- Ca4LaO(BO3)3 (LaCOB) (space group Cm): DFT (r2SCAN) electronic dielectric constant 3.05, lowest optical phonon frequency ω_opt(Γ) 18 cm-1, maximum zone-center phonon frequency with LO-TO splitting 1358 cm-1
- BaCuScS3 (space group Cmcm): hybrid DFT (HSE06) computed VBM–CBM gap 1.77 eV [experiment: band gap 2.06 eV (powder, diffuse reflection spectroscopy)]
- CuHg2AlSe4(001) (space group I-42m), against: water: band alignment (HSE06, as a correction to r2SCAN+rVV10) height of the HSE06 conduction band edge above the water reduction level at pH 7 -0.52 eV, depth of the valence band edge below the water oxidation level at pH 7 with the HSE06 hybrid functional 0.17 eV, lower of the HER and OER driving forces at pH 7 for the most stable facet (HSE06) -0.52 eV
- Sc6Ir5Zn (space group Immm): DFT (r2SCAN) shear modulus 68 GPa, modulus of elasticity in tension 179 GPa
- NbV2(211) (space group Fd-3m): DFT (r2SCAN) WF 3.97 eV
- gamma-TiCu(001), sites: 1: RPA, on RPBE's structures adsorption energy ΔE_ads of H at the random-phase approximation (RPA) level -0.47 eV
- In3Te(211) (space group Imma): RPBE E_surf 0.11 J m⁻²
- Sc3S (space group Cmcm): DFT (r2SCAN) surface energy of the most stable facet and termination 0.89 J m⁻²